First-principles data

trigonal MoHfCN (P3m1, trigonal) / PBEsol / V/N 11.0 A^3/atom
B3 AlP / GFN1-xTB (tight binding) / V/N 21.5 A^3/atom
tetragonal PtAl2 (I4/mmm, tetragonal) / rVV10 / V/N 15.6 A^3/atom; vs experiment: PtAl2 (Fm-3m): volume = 17.20 Å³/atom (diffraction)
rock-salt ZrC (Fm-3m), at 12 GPa / PBEsol / V/N 12.2 A^3/atom; vs experiment: ZrC (Fm-3m) at ambient pressure: volume = 12.98 Å³/atom (298 K, diffraction)